Simulation summary

formula & symmetry & system & functional & theoretical band gap [eV] & lab value \\
\hline
Nb1 O5 V1 & Cm & -3.6% equibiaxial strain in (001), other strain components zero & mBJ & 2.57 & - \\
kesterite-type CZTS & - & under uniaxial strain of +1.5% in the [001] direction, other dimensions fixed & AM05 & 0.19 & - \\
GaS & P-6m2 & on the lattice of GaSe & GW (G₀W₀@PBE) & 1.76 & unstrained GaS (P63/mmc): band gap 2.55 eV (derivative of transmittance and reflectance spectra) \\
ordered GaP0.75As0.25 & Amm2 & pressure: 1.5 GPa & GW (G₀W₀@PBEsol) & 1.88 & GaP0.75As0.25 (alloy, F-43m): band gap 2.12 eV (300 K, indirect, single-crystal epitaxial film, optical measurement) \\
Cl1 F1 Pb1 & P63/mmc & - & GGA-PBE & 3.53 & Cl1 F1 Pb1 (P4/nmm): optical gap 4.59 eV (single crystal, transmission edge) \\
Ge1 In2 Mg1 O6 & P4/mmm & - & MS2 & 0.00 & - \\
Nb2 Ru3 Ta3 & R-3m & - & GGA-PBE & 0.00 & - \\
alpha-Si3N4 & P31c & -2.25% biaxial strain in the (0001) plane & HSE06 hybrid DFT & 6.52 & unstrained Si3N4 (P31c): optical gap 5.6 eV (powder, diffuse reflectance edge) \\
Au1 Li2 Sn1 & F-43m & pressure: 4.5 GPa & PBEsol+D3(BJ) & 0.00 & - \\
Ga1 In2 N4 Y1 & Pm & - & r2SCAN meta-GGA & 1.03 & - \\
4H-ZnS & P63mc & +1.6% biaxial strain in the (0001) plane, other dimensions held & GGA-PBEsol & 1.98 & unstrained ZnS (4H, P63mc): band gap 3.85 eV \\
Ge1 N3 P1 & Amm2 & - & PBE0@PBE & 2.72 & - \\